DFT results

Crystal & Symmetry & System & Method & Remark & Result & expt. \\
\hline
indium arsenide & - & substitutional Sn on the As site & the study of a defect (r2SCAN+rVV10, against HSE06's band edges) & - & defect's formation energy in mid-gap, under the growth that favours it 0.97 eV & - \\
tetragonal MgBeSi$_{2}$P$_{4}$ & I$\bar{4}$, tetragonal & substitutional Bi on the Si site & r2SCAN, against HSE06's band edges & - & defect's donor level, below the conduction-band bottom 0.84 eV; defect's acceptor level, above the valence-band top 1.73 eV; defect's deepest level, from the nearer band edge 0.84 eV; peak of the defect's emission 0.98 eV; defect's classical barrier to capture 1.53 eV & - \\
NaBiS2 & R-3m & - & DD-r2SCANH with spin-orbit coupling & - & theoretical band gap 1.8 eV & NaBiS2 (alloy, Fm-3m): band gap 1.4 eV (nanostructure, optical absorption) \\
Mg3ZnN & Pm-3m & - & DFT-r2SCAN & - & volume 15 Å³ per atom & - \\
triclinic La$_{17}$Sc$_{6}$RuO$_{36}$ & P1, triclinic & - & DFT-r2SCAN & the magnetic order is undecided & largest atomic moment 2.93 μB; magnetisation 0.06 T; lead of parallel spins over the best other order 0.0 meV per magnetic atom & - \\
Zr5Ge3 & P63/mcm & - & DFT-PBEsol & - & theoretical band gap 0.0 eV & band gap 0 eV (metallic, no gap) \\
orthorhombic Cu$_{2}$MoO$_{4}$ & Fddd, orthorhombic & substitutional N on the O site & the study of a defect (r2SCAN, along one configuration coordinate) & - & defect's Huang-Rhys factor 4.1; room-temperature width of the acceptor's emission band 0.31 eV & - \\
orthorhombic CdGaSbS & Pca2$_{1}$, orthorhombic & - & r2SCAN+rVV10 & - & mean surface energy of the equilibrium shape 0.56 J/m²; share of the equilibrium shape on its main form of face 29 %; flatness of the equilibrium shape 1.151; formation energy of a 5 nm particle -0.345 eV per atom & - \\
Th2Zn17-type Sm$_{2}$Fe$_{15}$Al$_{2}$ & - & (10$\bar{1}$1) surface & DFT-r2SCAN & - & surface energy 1.8 J/m² & - \\
tetragonal ZrPt$_{2}$In$_{7}$ & I4/mmm, tetragonal & (103) surface & DFT-r2SCAN & - & work function 4.0 eV & - \\
tetragonal thallium gallium telluride & I4/mcm, tetragonal & - & an optimally tuned hybrid (PBE-based) & - & tuned share of exact exchange at short range 25.5 %; spread of the Wannier function that it's tuned on 5.78 Å² & - \\
Mg2Ni4Ga3 & Cmce & - & DFT-r2SCAN & - & theoretical band gap 0.0 eV & - \\